DFT results

antiperovskite Ba3SnO (Pm-3m), P substituting for Sn, 1 in 7 / r²SCAN / a-axis lattice constant 5.441 angstrom / doped-site bond distance d$_{avg}$, averaged over the 12 nearest neighbours 3.821 angstrom / relative variation of the volume per atom -1.488 %
orthorhombic ScBiO$_3$ (Pnma, no. 62) / N12-SX / computed band-gap energy 4.26 eV
CdI2-type VBr$_2$ (P$\bar{3}$m1, no. 164), two-dimensional crystal, 4 ML / HISS (remark: not the ground state) / electron affinity χ 2.18 eV
monoclinic LuYO$_4$(010) slab (Cm, no. 8), d$_{slab}$ = 9.1 Å / r2SCAN+D3(BJ)-ATM / electron affinity χ 1.16 eV
Zr2SSe3 (Pmn21), sheet, 1 layer / HSE06+D3 / valence band maximum below the vacuum level 6.29 eV
MgO (Cm) / rigid-ion Morse (force field) / atomic volume 12.1 Å³ per atom [measured: MgO (Fm-3m): volume = 9.35 Å³/atom (300 K, diffraction)]
rhombohedral La$_2$Ir$_3$Ni (R$\bar{3}$m, no. 166) / GGA-PBEsol / atomic volume 17.8 Å³ per atom
tetragonal Mg$_2$YPd$_5$ (I4/mmm, no. 139), zinc substituting for magnesium (ZnMg), site fraction 1/8 / r²SCAN / a-axis lattice constant 4.191 angstrom / cell length c 14.87 angstrom / doped-site bond distance d$_{avg}$, averaged over the 12 nearest neighbours 2.755 angstrom / relative variation of the volume per atom -0.714 %
tetragonal Ti$_5$Cr$_3$N$_8$ (P4mm, no. 99), carbon substituting for nitrogen (CN) (site 7 of 8), dopant: C, 12.5% / vdW-DF2 / density of states N(E) averaged over approximately E$_F$ ± 0.4 eV 0.489 states/eV per atom / spin polarization near the Fermi level 10.20 % / net spin magnetic moment per cell 5.867 Bohr magnetons / largest on-site spin moment 2.139 Bohr magnetons
trigonal HfCuSn (P31m, no. 157), zinc substituting for copper (ZnCu), site fraction 1/9 / SOGGA / density of states N(E) averaged over approximately E$_F$ ± 0.4 eV 0.478 states/eV per atom
rhombohedral Au$_3$In$_3$Sb(11$\bar{2}$0) slab (R$\bar{3}$, no. 148), d$_{slab}$ = 8.3 Å / r²SCAN / average nearest-neighbor distance 2.748 angstrom / separation of the film's two opposite outermost atomic planes 6.460 angstrom / shortest interatomic contact 2.703 angstrom
monoclinic Ni$_2$Cu (C2/c, no. 15) / r²SCAN / density of states N(E) averaged over approximately E$_F$ ± 0.2 eV 1.330 states/eV per atom / spin polarization near the Fermi level -76.35 % / largest on-site spin moment 0.630 Bohr magnetons
monoclinic NaAsS$_2$ (C2/c, no. 15) / vdW-DF2 / computed band-gap energy 1.39 eV [measured: NaAsS2 (P21/c): band gap = 2.23 eV]
rhombohedral KFeS$_3$ (R$\bar{3}$m, no. 166) / PET-OMat-S (machine-learned potential) / compression modulus 30 GPa
triclinic Pt$_2$Au$_2$Cu$_3$(001) slab (P$\bar{1}$, no. 2), d$_{slab}$ = 12.3 Å / vdW-DF3-opt1 / density of states N(E) averaged over approximately E$_F$ ± 0.2 eV 0.465 states/eV per atom
orthorhombic Ta$_3$N$_5$ (Cmcm, no. 63), ruthenium substituting for tantalum (RuTa) (site 2 of 2), site fraction 1/18 / vdW-DF2 / net spin magnetic moment per cell 2.995 Bohr magnetons / largest on-site spin moment 1.708 Bohr magnetons